{"compound": "monoclinic lithium yttrium tungstate", "space_group": "No. 3", "method": "DFT-r2SCAN", "computed bandgap energy [eV]": 3.90}
{"compound": "hexagonal Mg2Zr6Pt", "space_group": "No. 189", "method": "DFT-r2SCAN", "heat of formation [eV per atom]": -0.20}
{"compound": "tetragonal Rb4Pb4Sn5", "space_group": "No. 79", "method": "DFT-PBE", "mass per unit volume [g/cm3]": 4.95, "E_compound − E_competing phases [meV atom⁻¹]": -20, "cohesive energy per atom [eV per atom]": 2.56}
{"compound": "tetragonal NiZn2", "space_group": "No. 123", "method": "DFT-r2SCAN", "modulus of rigidity [GPa]": 50, "Young's modulus [GPa]": 130}
{"compound": "orthorhombic GdAu2", "space_group": "No. 74", "method": "DFT-r2SCAN", "mass per unit volume [g/cm3]": 13.95, "E_compound − E_competing phases [meV atom⁻¹]": 52, "cohesive energy per atom [eV per atom]": 4.42, "electronic DOS g(EF) [per eV per atom]": 0.60}
{"compound": "cubic TaW2", "space_group": "No. 227", "method": "DFT-PBE", "mass per unit volume [g/cm3]": 17.34, "E_compound − E_competing phases [meV atom⁻¹]": 140, "cohesive energy per atom [eV per atom]": 8.25, "electronic DOS g(EF) [per eV per atom]": 0.88}
{"compound": "Th3ScSb5", "space_group": "P63/mcm", "method": "r²SCAN+rVV10", "computed bandgap energy [eV]": 0.00}
{"compound": "EuZn", "space_group": "Pm-3m", "method": "DFT-r2SCAN", "bulk modulus K [GPa]": 37}
{"compound": "orthorhombic KBOS", "space_group": "No. 46", "method": "r²SCAN+rVV10", "mass per unit volume [g/cm3]": 1.97, "cohesive energy per atom [eV per atom]": 5.02}
{"compound": "tetragonal iron germanium sulfide", "space_group": "No. 121", "method": "a study of an altermagnet's splitting in HSE06 (with r²SCAN's k-mesh correction)", "average altermagnetic spin splitting (HSE06) [eV]": 0.116}
{"compound": "rhombohedral Mg2Ni5In3", "space_group": "No. 166", "method": "DFT-r2SCAN", "heat of formation [eV per atom]": -0.18}
{"compound": "triclinic Tl3Fe3V2O11", "space_group": "No. 1", "method": "DFT-r2SCAN", "computed minimum direct energy gap [eV]": 1.19}
{"compound": "orthorhombic LuIrSe3", "space_group": "No. 62", "method": "DFT-r2SCAN", "heat of formation [eV per atom]": -1.12}
{"compound": "orthorhombic Cs3SrTlSn3", "space_group": "No. 36", "method": "DFT-r2SCAN", "mean atomic volume [Å³/atom]": 47.0}
{"compound": "LiSnMoF6", "space_group": "Cm", "method": "DFT-r2SCAN", "maximum local moment m_max [μ_B]": 1.64, "μ_0M_s [T]": 0.00, "FM stabilisation energy against the most favourable competing order [meV per magnetic atom]": -1}
{"compound": "orthorhombic LaPt2Ga", "space_group": "No. 63", "method": "DFT-PBE", "modulus of rigidity [GPa]": 34.7, "Young's modulus [GPa]": 95}
{"compound": "rhombohedral Rb3SbAs6", "space_group": "No. 146", "method": "DFT-HSE06", "computed minimum direct energy gap [eV]": 1.98}
{"compound": "CsSnBr3", "space_group": "Im-3", "method": "r²SCAN+rVV10", "mass per unit volume [g/cm3]": 4.26, "E_compound − E_competing phases [meV atom⁻¹]": 3, "cohesive energy per atom [eV per atom]": 3.09}
{"compound": "monoclinic CsBaAs2P5", "space_group": "No. 11", "method": "r²SCAN+rVV10", "mass per unit volume [g/cm3]": 3.38, "E_compound − E_competing phases [meV atom⁻¹]": 26, "cohesive energy per atom [eV per atom]": 3.54}
{"compound": "monoclinic MnOF2", "space_group": "No. 9", "method": "r²SCAN+U", "computed bandgap energy [eV]": 1.36}
{"compound": "BaBiF6", "space_group": "C222", "method": "r²SCAN+rVV10", "heat of formation [eV per atom]": -3.05}
{"compound": "rhombohedral lanthanum cobalt manganite", "space_group": "No. 148", "method": "r²SCAN+U", "maximum local moment m_max [μ_B]": 2.76, "μ_0M_s [T]": 0.59, "FM stabilisation energy against the most favourable competing order [meV per magnetic atom]": 11, "experimental value": "La2CoMnO6 (P21/c): saturation moment per atom 0.568 μB (powder, 5 K, vibrating-sample magnetometry at 5 T)"}
{"compound": "Na2TlVO4", "space_group": "I-42m", "method": "DFT-r2SCAN", "mass per unit volume [g/cm3]": 4.93, "cohesive energy per atom [eV per atom]": 4.64}
{"compound": "Cr3GaN", "space_group": "P-4m2", "method": "DFT-r2SCAN", "maximum local moment m_max [μ_B]": 2.43, "μ_0M_s [T]": 0.00, "magnitude of the spin polarization at the Fermi level [%]": 0.0, "FM stabilisation energy against the most favourable competing order [meV per magnetic atom]": -235.5}
{"compound": "triclinic KMn5O10", "space_group": "No. 2", "method": "r²SCAN+U", "maximum local moment m_max [μ_B]": 3.24, "μ_0M_s [T]": 0.62, "FM stabilisation energy against the most favourable competing order [meV per magnetic atom]": -7}
{"compound": "rhombohedral NaMoO2", "space_group": "No. 166", "system": "element: Mo", "method": "PBEsol+U+V (U and V by linear response)", "maximum local magnetic moment (PBEsol+U+V) [μ_B]": 1.73}
{"compound": "monoclinic MgPdIn", "space_group": "No. 6", "method": "r²SCAN+rVV10", "magnetic moment per atom [μB per atom]": 0.00}
{"compound": "orthorhombic indium oxyfluoride", "space_group": "No. 70", "method": "DFT-r2SCAN", "mean atomic volume [Å³/atom]": 12.6, "experimental value": "volume 12.48 Å³/atom (diffraction)"}
{"compound": "monoclinic LiAgIn2Po4", "space_group": "No. 7", "method": "r²SCAN+rVV10", "mass per unit volume [g/cm3]": 6.79, "E_compound − E_competing phases [meV atom⁻¹]": 29, "cohesive energy per atom [eV per atom]": 2.81}
{"compound": "orthorhombic TlCuMn3S4", "space_group": "No. 67", "method": "DFT-r2SCAN", "magnetic moment per atom [μB per atom]": 0.00}
{"compound": "orthorhombic SrLa3MgAlO8", "space_group": "No. 38", "method": "DFT-r2SCAN", "magnetic moment per atom [μB per atom]": 0.00}
{"compound": "Cu(NO3)2", "space_group": "C2/c", "method": "DFT-PBEsol", "W (frontier d band) [eV]": 1.29, "largest transfer integral within the frontier d-band manifold [eV]": 0.152, "electronic dimensionality from the connectivity of the dominant hopping integrals": 2, "on-site energy spread within the frontier d manifold [eV]": 0.00}